{"formula": "ZrMoN2", "sg": "P3m1", "xc": "PBE", "remark": "doubtful: it includes the strain energy of another functional's geometry", "enthalpy of formation [eV/atom]": -0.65}
{"formula": "Hf3CN2", "sg": "Immm", "xc": "PET-OMat-S (machine-learned potential)", "Hill-averaged shear modulus GH [GPa]": 158.4, "Young's modulus (Voigt–Reuss–Hill average) [GPa]": 391.8, "Poisson's ratio from the Hill-averaged bulk and shear moduli": 0.236, "longitudinal wave velocity of the polycrystalline aggregate [km/s]": 5.873, "vt (polycrystal) [km/s]": 3.451, "Debye temperature derived from elastic moduli [K]": 497.8}
{"formula": "Nb2S5", "sg": "Cmmm", "xc": "PET-MAD-S 1.6 (machine-learned potential)", "lowest optical-branch frequency at the BZ center (negative for an imaginary mode) [cm^-1]": -237.0}
{"formula": "C", "sg": "R-3m", "case": "-0.5% uniaxial strain along [11-20]", "xc": "GFN1-xTB (tight binding)", "volume [Å3/atom]": 8.6, "observed": "unstrained C (Fd-3m): volume = 5.67 Å³/atom (323 K, diffraction)"}